Task: estimate the DFT (LDA) result for Sn_Bi (site 1 of 3) in Bi₄Se₃O₄ in Amm2, No. 38 (dopant: Sn, 8.33%).
Answer: calculated largest energy gap near the Fermi level 0.269 eV and calculated highest occupied to lowest unoccupied eigenvalue gap 0.000 eV

Q: What does hybrid DFT (HSE06) give for neutral Inᵢ in CsK₂InCl₆ in R3, No. 146 (supercell size: 40 atoms)?
A: The calculated largest energy gap near the Fermi level is 1.855 eV, the calculated highest occupied to lowest unoccupied eigenvalue gap is 1.113 eV, the total spin magnetic moment of the cell is 1 Bohr magnetons and the max. atomic spin moment m_s is 0.379 Bohr magnetons.

Q: What does hybrid DFT (HSE06) give for a neutral Zn vacancy in MgZnSeTe in R3m (28-atom cell)?
A: The calculated largest energy gap near the Fermi level is 1.864 eV and the calculated highest occupied to lowest unoccupied eigenvalue gap is 0.000 eV.

Q: What does DFT (r2SCAN) give for S substituting for O (5-fold site) in Li2SrTa2O7 in I4/mmm (1 in 14)?
A: The calculated largest energy gap near the Fermi level is 2.269 eV and the calculated highest occupied to lowest unoccupied eigenvalue gap is 2.269 eV.
In experiments on undoped Li2SrTa2O7 (I4/mmm), the band gap is 3.9 eV (powder, diffuse reflectance).

Q: What does hybrid DFT (HSE06) give for Cl_O (next to 2 Cd, 2 Mg and 2 Zn) in MgCdZn₂O₄ in Cmmm, No. 65 (1/16 substitution)?
A: The calculated largest energy gap near the Fermi level is 2.057 eV and the calculated highest occupied to lowest unoccupied eigenvalue gap is 0.000 eV.

Q: What does evGW0@PBEsol give for neutral I_Cl in Cs₂PdI₂Cl₄ in I4/mmm, No. 139 (supercell size: 36 atoms)?
A: The calculated largest energy gap near the Fermi level is 1.536 eV and the calculated highest occupied to lowest unoccupied eigenvalue gap is 1.536 eV.

Task: estimate the PBEsol0 result for neutral V_S (next to 2 Mn and 1 Pt) in Mn₃PtS₈ in R-3m, No. 166 (supercell size: 24 atoms) (remark: doubtful).
Answer: calculated largest energy gap near the Fermi level 0.404 eV and calculated highest occupied to lowest unoccupied eigenvalue gap 0.404 eV

Task: estimate the HISS result for ilmenite-type zinc metastannate.
Answer: calculated largest energy gap near the Fermi level 4.696 eV and calculated highest occupied to lowest unoccupied eigenvalue gap 4.696 eV
When ZnSnO3 (R-3) is measured, the band gap is 3.7 eV (powder, optical absorption).

Task: estimate the DFT (PBEsol) result for Sn_Ca in calcium metagermanate perovskite in Pnma, No. 62 (1/8 substitution).
Answer: calculated largest energy gap near the Fermi level 1.221 eV and calculated highest occupied to lowest unoccupied eigenvalue gap 0.773 eV

Task: estimate the TPSSh result for Ge_O (site 3 of 3) in BaNb₂O₆ (barium metaniobate) in Pbam, No. 55 (dopant: Ge, 4.17%).
Answer: calculated largest energy gap near the Fermi level 2.036 eV and calculated highest occupied to lowest unoccupied eigenvalue gap 1.173 eV
When undoped BaNb2O6 (C2221) is measured, the band gap is 3.77 eV (powder, diffuse reflectance).

Q: What does hybrid DFT (HSE06) give for Zn_Al (site 2 of 4) in InGaAl₄As₆ in Pm, No. 6 (1/16 substitution)?
A: The calculated largest energy gap near the Fermi level is 1.770 eV and the calculated highest occupied to lowest unoccupied eigenvalue gap is 0.000 eV.

Q: What does PBEsol+SOC give for open-framework silicon (Si24)?
A: The calculated largest energy gap near the Fermi level is 0.394 eV and the calculated highest occupied to lowest unoccupied eigenvalue gap is 0.394 eV.
Experiment gives Si (Cmcm) a band gap of 1.29 eV (powder, optical absorption edge).

Q: What does DD-RSH-CAM give for neutral V_O in LaYO₃ (lanthanum yttrium oxide) in P-6m2, No. 187 (supercell size: 30 atoms) (remark: doubtful: the moment doesn't fit the electron count, so bands are partly filled on this k-mesh)?
A: The calculated largest energy gap near the Fermi level is 2.966 eV, the calculated highest occupied to lowest unoccupied eigenvalue gap is 0.000 eV, the total spin magnetic moment of the cell is 1 Bohr magnetons and the max. atomic spin moment m_s is 0.028 Bohr magnetons.

Q: What does SG4 give for Se_P (site 3 of 4) in In₅AlP₄As₂ in Pm, No. 6 (1/16 substitution)?
A: The calculated largest energy gap near the Fermi level is 0.384 eV and the calculated highest occupied to lowest unoccupied eigenvalue gap is 0.000 eV.

Q: What does hybrid DFT (HSE06) give for Cu_Au (site 1 of 2) in Ba₄Au₂AsP in P2/m, No. 10 (1/8 substitution)?
A: The calculated largest energy gap near the Fermi level is 1.196 eV and the calculated highest occupied to lowest unoccupied eigenvalue gap is 1.196 eV.

Task: estimate the MGGAC result for a neutral Se interstitial in KAsSeO6 in P312 (27-atom cell).
Answer: calculated largest energy gap near the Fermi level 2.350 eV and calculated highest occupied to lowest unoccupied eigenvalue gap 2.350 eV